formula; symmetry; case; method; volume [Å³/atom]; lab value
CoNi₂Fe; P4/mmm; -; PBE; 11; -
TiSnS₄; P2/m; -; PBE+D3(BJ); 20; -
MgHgO₂; P3m1; -; PBEsol; 14; -
LuTaO4; P21/c; -; SevenNet-0 (machine-learned potential); 13; LuTaO4 (P2/c): volume = 11.92 Å³/atom (diffraction)
Rb2EuNb2O7; I4/mmm; -; PBE+U; 16; -
GaBN₂; P3m1; -; MACE-MPA-0 (machine-learned potential); 9; -
HgS; P3221; -; PBE+D3(BJ); 23; volume = 23.55 Å³/atom (diffraction)
Rb₂CdSeSO₆; R3̄m; -; r2SCAN; 17; -
MnB₄; Pnnm; AFM stacking of FM (110) layers; PBE; 7; MnB4 (C2/m): volume = 7.33 Å³/atom (diffraction)
BiO₂; P4₂/mnm; -; PBEsol; 15; BiO2 (P21/m): volume = 23.80 Å³/atom (298 K, diffraction)
rock-salt LiI; -; -3% (001) biaxial strain; PBEsol; 25; unstrained LiI (Fm-3m): volume = 27.00 Å³/atom (diffraction)
GaAlPSb; R3m; -2.25% (0001) biaxial strain; PBEsol; 24; -
YMn2Sb2; P-3m1; at 6 GPa; PET-OMat-S (machine-learned potential); 22; -
ScAl₃O₆; R3; -0.5% (0001) biaxial strain; PBEsol; 9; -
K₂BaMgP₂O₈; P3̄m1; -0.5% (0001) biaxial strain; PBEsol; 13; -
TiV₃Co₄Si₄; Pm; [100] axis strained uniaxially by -1.6%; PBEsol; 12; -
HgCdSe₂; P3m1; -; r2SCAN; 29; -
HfWTi₂O₈; Pm; -; r2SCAN; 11; -
In₄Se₃S; P6̄m2; -; r2SCAN+D3(BJ); 29; -
PbZnSeTe; P3m1; -; PBE; 34; -
Si₂CGe; Pm; [001] axis strained uniaxially by +0.8%; PBEsol; 15; -
RbFeZrF₇; Cmcm; -; PBE+U; 16; -
alpha-LiH₂N; I4̄; -4.5% (110) biaxial strain; r2SCAN; 7; unstrained LiH2N (I-4): volume = 8.13 Å³/atom (diffraction)
ZnSiO₃; Cm; -; r2SCAN; 10; ZnSiO3 (C2/c): volume = 11.05 Å³/atom (diffraction)